Computed values

At the PET-OMat-S (machine-learned potential) level, NiAuCu₂In₂ (space group P6̄m2, #187) shows a volume of 16.5 Å³ per atom.
At the GGA-PBE level, Co₄B₃ (space group C2/c, #15) (under uniaxial strain of +0.5% in the [001] direction) shows a volume of 8.3 Å³ per atom.
At the r2SCAN meta-GGA level, Co₂TiAl₄ (space group Cm, #8) shows a volume of 13.3 Å³ per atom.
According to SevenNet-l3i5 (machine-learned potential), LaNi₃Pb₂ (space group P6/mmm, #191) (pressurized to 1.5 GPa) has a volume of 19.4 Å³ per atom.
According to GGA-PBE, Ge₂SiC (space group P4̄m2, #115) (ε_biax = +2% in the (001) plane) has a volume of 17.5 Å³ per atom.
At the GGA-PBEsol level, tetragonal lead titanium oxide (space group P4mm, #99) (ε_biax = +0.8% in the (001) plane) shows a volume of 12.5 Å³ per atom. Experiment gives unstrained PbTiO3 (P4mm) a volume of 12.68 Å³/atom (298 K, diffraction).
At the r2SCAN meta-GGA level, Ag2PdO2 (space group Immm) shows a volume of 13.6 Å³ per atom. Experimentally, Ag2PdO2 (Immm) has a volume of 13.56 Å³/atom (diffraction).
According to AM05+U, Zn₅Se₂Te₃ (space group I4̄m2, #119) has a volume of 25.2 Å³ per atom.
According to r2SCAN meta-GGA, delta-tungsten monocarbide (ε_biax = +1% in the (0001) plane) has a volume of 10.6 Å³ per atom. As measured, unstrained WC (P-6m2) has a volume of 10.38 Å³/atom (diffraction).
At the DFT-LDA level, rhombohedral nickel(II) selenide shows a volume of 14.9 Å³ per atom. In the lab, NiSe (P63/mmc) shows a volume of 15.51 Å³/atom (diffraction).
At the WC level, TiNbN2 (space group P4/mmm) (-0.8% biaxial strain in the (001) plane) shows a volume of 10.0 Å³ per atom.
According to SevenNet-0 (machine-learned potential), Pb₂HfZrO₆ (space group P4/mmm, #123) has a volume of 14.6 Å³ per atom.
According to SevenNet-0 (machine-learned potential), CoPt₂NiSi₄ (space group Pm, #6) has a volume of 13.6 Å³ per atom.
According to GGA-PBEsol, InAl₂As₃ (space group P3m1, #156) has a volume of 24.6 Å³ per atom.
According to rigid-ion Morse (force field), ZrSnGe₄Si₂O₁₆ (space group Cm, #8) has a volume of 9.8 Å³ per atom.
According to r2SCAN meta-GGA, Pb2MoO5 (space group C2/m) (+1% uniaxial strain along [010]) has a volume of 17.6 Å³ per atom. As measured, unstrained Pb2MoO5 (C2/m) has a volume of 17.19 Å³/atom (293 K, diffraction).